r²SCAN predicts that SnSi$_{2}$O$_{6}$ (space group C222, #21) (under biaxial strain of +2.4% in the (001) plane) has a first-shell O bond distance (max.) of 1.617 Å and a strain along the (001) plane normal of -3.288 %.
rVV10 predicts that C18H10Cl2O2Te2 (space group P21/c) has a bulk modulus of 15 GPa.
LDA gives BaCoSeSO$_{8}$ (space group Cm, #8) (uud state) a largest on-site spin moment of 2.497 μ_B.
r2SCAN+D3(BJ) predicts that C6H8S4 (space group P1) (at 4 GPa) (remark: doubtful) has a direction-averaged hole mass m$_{h}$ (harmonic mean) of 2.341 m0.
r²SCAN gives Nb$_{3}$VO$_{8}$ (space group Pmmm, #47) (-2.4% [100] uniaxial strain) a volume of 11.4 Å³ per atom.
PBEsol predicts that V4W3 (space group I4/mmm) has a volume of 14.1 Å³ per atom.
optB88-vdW gives SbF$_{5}$ (space group I4/m, #87) a m$_{e}$* of 0.82 m0.
LDA predicts that Nb$_{5}$Co$_{2}$ (space group I4/mmm, #139) has a density of electronic states g(E) within roughly 0.2 eV on either side of the Fermi level of 1.217 states/eV per atom.
WC gives Bi$_{5}$SiS$_{5}$ (space group C2/m, #12) a density of electronic states g(E) within roughly 0.4 eV on either side of the Fermi level of 0.372 states/eV per atom.
vdW-DF3-opt1 gives Co$_{5}$RuAl$_{6}$ (space group Cmmm, #65) (at the lattice parameters of Rh$_{5}$RuAl$_{6}$) a density of electronic states g(E) within roughly 0.4 eV on either side of the Fermi level of 0.477 states/eV per atom.
MACE-MPA-0 (machine-learned potential) gives CaTiN2O8 (space group C2/m) an arithmetic mean of the Voigt and Reuss shear moduli of 49.10 GPa, a VRH Young's modulus of 126.0 GPa, a ν (Hill average) of 0.283, a polycrystalline P-wave velocity of 7.346 km/s, a transverse acoustic velocity v$_{T}$ in polycrystalline form of 4.043 km/s and a Debye temperature from elastic constants of 599.0 K.
r2SCANh gives MgGa$_{2}$SSe$_{3}$ (space group P1, #1) (ε = +2% along [001], all other strain components zero) a computed band gap of 3.06 eV.
HSE06+D3 predicts that C6H4BBrO2 (space group C2/c) (-2.25% biaxial strain in the (001) plane, other dimensions held) has a computed smallest direct gap of 4.815 eV.
WC gives Pd6NiAg (space group P4/mmm) a density of electronic states g(E) within roughly 0.2 eV on either side of the Fermi level of 1.510 states/eV per atom, a spin polarization around the Fermi energy of -39.95 % and a largest on-site spin moment of 0.788 μ_B.
r2SCAN+D3(BJ) gives ZrSe$_{3}$ (space group Cmcm, #63) (-3% biaxial strain in (010), no Poisson relaxation) a mean nearest-neighbor separation of 2.542 Å, a distance from zirconium to the closest atom in its first coordination shell of 2.723 Å and a first-shell Zr bond distance (max.) of 2.813 Å.
HSE06 gives Mo$_{3}$PtB$_{4}$ (space group Pmmm, #47) a density of electronic states g(E) within roughly 0.2 eV on either side of the Fermi level of 0.331 states/eV per atom.
r²SCAN predicts that Mg$_{3}$Pb$_{4}$S$_{3}$Se$_{4}$ (space group R3m, #160) has a volume of 24.2 Å³ per atom.
MS-B86bl gives Hf$_{3}$Sn$_{2}$ (space group P4/mbm, #127) a density of electronic states g(E) within roughly 0.2 eV on either side of the Fermi level of 0.712 states/eV per atom.
PBEsol predicts that AlAsO$_{4}$ (space group C222$_{1}$, #20) (under biaxial strain of -2% in the (001) plane) has a m$_{e}$* of 0.54 m0.
SevenNet-0 (machine-learned potential) gives rocksalt CdS (space group Fm$\bar{3}$m, #225) (pressure: 5 GPa) a volume of 19.6 Å³ per atom. Measurements on CdS (F-43m) at ambient pressure find a volume of 24.81 Å³/atom (diffraction).
PBEsol predicts that Nb$_{3}$Si$_{2}$ (space group P4/mbm, #127) has a volume of 15.6 Å³ per atom.
revM11 gives BeHgSiSe$_{4}$ (space group I$\bar{4}$, #82) (at the lattice parameters of BeHgGeSe$_{4}$) a computed band gap of 6.40 eV.
LDA gives LiGaSe2 (space group Ibam) a computed band gap of 1.54 eV. As measured, LiGaSe2 (Pna21) has a band gap of 3.3 eV (powder, diffuse reflectance).
r²SCAN predicts that YAg$_{2}$Ga$_{2}$ (space group I4/mmm, #139) (pressure: 5 GPa) has a volumetric change of -4.729 %.
SevenNet-l3i5 (machine-learned potential) predicts that BaSeCl (space group C2/m, #12) has a bulk modulus of 24 GPa.
r²SCAN gives TiW2AlC2 (space group P63/mmc) (+3% biaxial strain in the (0001) plane) a strain along the (0001) plane normal of -2.220 %.
HSE06 gives Ti$_{3}$Sn (space group Pm$\bar{3}$m, #221) (under biaxial strain of -1.6% in the (001) plane) a computed band gap of 0.00 eV.
PBEsol gives Cs$_{3}$KF$_{4}$ (space group R3m, #160) a formation energy per atom of -2.64 eV/atom.
HSEsol gives Te$_{2}$I (space group C2/m, #12) a computed smallest direct gap of 1.037 eV.
HSE06 gives Ba$_{2}$H$_{3}$Br (space group P$\bar{3}$m1, #164) a formation energy per atom of -1.11 eV/atom.
PBEsol predicts that GdBi$_{2}$O$_{4}$Cl (space group P4/mmm, #123) (under biaxial strain of -2% in the (001) plane) has a lowest zone-centre optic mode frequency (negative when imaginary) of 59.04 1/cm.
WC predicts that Sr$_{3}$Nb$_{2}$O$_{8}$ (space group R$\bar{3}$m, #166) (remark: doubtful: it includes the strain energy of another functional's geometry) has a formation energy per atom of -2.96 eV/atom.